Simulation summary

With PET-OMat-S (machine-learned potential), we obtain for NiMo<sub>2</sub>Si<sub>2</sub> (C2/m) a bulk modulus B<sub>0</sub> of 214 GPa.
Calculations on HfMnIrRh (F-43m) with PET-OMat-S (machine-learned potential) yield a formation enthalpy of -0.64 eV atom⁻¹.
With r2SCAN meta-GGA, we obtain for CaPtS<sub>3</sub> (P6<sub>3</sub>/mmc) a mean atomic volume of 21.9 Å³ per atom.
With r2SCAN+D3(BJ), we obtain for Ag<sub>4</sub>TeSe<sub>5</sub> (I4/m) a D(E) averaged from about 0.2 eV below to about 0.2 eV above E<sub>F</sub> of 0.502 states/eV per atom.
Calculations on Ta<sub>7</sub>Ni (I4/mmm) with MS-PBEl yield a D(E) averaged from about 0.2 eV below to about 0.2 eV above E<sub>F</sub> of 0.727 states/eV per atom.
Calculations on LiMgLa2Co2Si4 (C222) with DFT (PBEsol) yield a net spin moment of 0.10 Bohr magnetons per atom.
Calculations on Rh<sub>8</sub>Au (I4/mmm) with DFT (PBEsol) yield a D(E) averaged from about 0.2 eV below to about 0.2 eV above E<sub>F</sub> of 1.583 states/eV per atom.
With SOGGA, we obtain for La3Se4 (R-3m) (remark: doubtful: it includes the strain energy of another functional's geometry) a formation enthalpy of -1.83 eV atom⁻¹. Experimentally, La3Se4 (I-43d) has a formation enthalpy of -1340 kJ/mol (298 K).
With r2SCAN+D3(BJ), we obtain for C<sub>10</sub>H<sub>10</sub>O<sub>2</sub>S<sub>2</sub> (C2/c) (biaxially strained by -0.75% in the (010) plane) (remark: doubtful) a directionally averaged hole effective mass (harmonic mean) of 3.587 mₑ.
With HSE06 hybrid DFT, we obtain for In<sub>2</sub>Al<sub>4</sub>As<sub>5</sub>Sb (P3m1) (ε<sub>biax</sub> = +1% in the (0001) plane, all other strains zero) a calculated E<sub>g</sub> of 1.07 eV.
With HSE06 hybrid DFT, we obtain for Pb<sub>5</sub>Se<sub>2</sub>Te<sub>3</sub> (Immm) a calculated E<sub>g</sub> of 0.96 eV.
Calculations on MnCuS<sub>2</sub> (R-3m) with MVS yield a D(E) averaged from about 0.2 eV below to about 0.2 eV above E<sub>F</sub> of 0.517 states/eV per atom, a ⟨v<sub>F</sub>⟩ of 3.390 10⁵ m/s, a DOS spin polarization near E<sub>F</sub> of 26.15 % and a largest on-site spin moment of 3.469 Bohr magnetons.
Calculations on AlGa<sub>3</sub>Se<sub>4</sub>Te<sub>2</sub> (Cm) with r2SCAN meta-GGA yield an average distance from the Al site to its 4 nearest neighbors of 2.507 Å.
With DFT (PBEsol), we obtain for BaCo2GaAs (Cmme) (spins ferromagnetic) a lattice parameter along the a axis of 5.664 Å, a unit-cell edge length b of 12.02 Å, a c-axis length of 11.22 Å, a calculated density of 6.951 g/cc and a mean nearest-neighbour (NN) spacing of 2.503 Å.
Calculations on GaBN<sub>2</sub> (P-4m2) (uniaxial [110] strain of -1%) with DFT (PBEsol) (remark: doubtful: the result may have an error that comes from the set-up or the analysis) yield a directionally averaged hole effective mass (harmonic mean) of 0.584 mₑ.
Calculations on Ba<sub>3</sub>Mn<sub>2</sub>S<sub>6</sub> (I4/mmm) (spin polarisation off) with DFT (PBEsol) yield a mean atomic volume of 22.4 Å³ per atom.
With SG4, we obtain for gamma-TeO<sub>2</sub> (P2<sub>1</sub>2<sub>1</sub>2<sub>1</sub>) (+2% [001] uniaxial strain, lateral dimensions fixed) a directionally averaged hole effective mass (harmonic mean) of 3.511 mₑ, a median optical transition energy of 5.992 eV, a strain energy E<sub>s</sub> of 0.472 meV per atom and an axial stress under uniaxial loading (tensile positive) of 0.820 GPa.
With DFT (PBEsol), we obtain for SrAuAs (P-6m2) a calculated E<sub>g</sub> of 0.00 eV.
Calculations on Fe<sub>3</sub>As<sub>2</sub>O<sub>8</sub> (P-1) (biaxially strained by +2% in the (001) plane) with HSE06 hybrid DFT yield a lattice parameter along the a axis of 5.309 Å, a unit-cell edge length b of 5.515 Å, a c-axis length of 6.707 Å, a calculated density of 4.327 g/cc, a mean nearest-neighbour (NN) spacing of 1.756 Å and a distance from arsenic to the closest atom in its first coordination shell of 1.669 Å.
With DFT (PBEsol), we obtain for Ti2TaMoNi2 (P4mm) a calculated density of 9.567 g/cc, a mean nearest-neighbour (NN) spacing of 2.575 Å, a lattice parameter along the a axis of 3.138 Å, a c-axis length of 8.640 Å and an avg. 1NN shell distance (Ni site) of 2.672 Å.
Calculations on La<sub>4</sub>PdPS<sub>2</sub> (P2/m) with PET-OMat-S (machine-learned potential) (remark: without LO-TO splitting) yield an ω<sub>max</sub>(Γ) of 258 cm-1.
With PBEsol+DMFT, we obtain for Fe7Ir (P4/mmm) a maximum long-time d-shell magnetic moment in the paramagnetic phase of 2.035 Bohr magnetons and a largest equal-time local magnetic moment of any d shell of 2.468 Bohr magnetons.
Calculations on CsTlAg<sub>2</sub>Br<sub>4</sub> (I222) with SOGGA yield a lowest zone-centre optic mode frequency (negative when imaginary) of 19.91 cm-1.
Calculations on Hg2BeSeTe2 (P3m1) with HSE06 hybrid DFT yield a calculated direct gap E<sub>g</sub>,dir of 0.498 eV.